Calculated properties

Q: What does PBEsol give for HfZrSi2O8 (space group I-4m2) (at 15 GPa)?
A: The cell volume per atom is 10 Å^3/atom.

Task: estimate the GFN1-xTB (tight binding) result for tetragonal Ag (space group I4/mmm) (remark: doubtful: it relaxed to a cell whose proportions differ from the given one's by over 8%).
Answer: cell volume per atom 19 Å^3/atom
In experiments on Ag (Fm-3m), the volume is 17.06 Å³/atom (diffraction).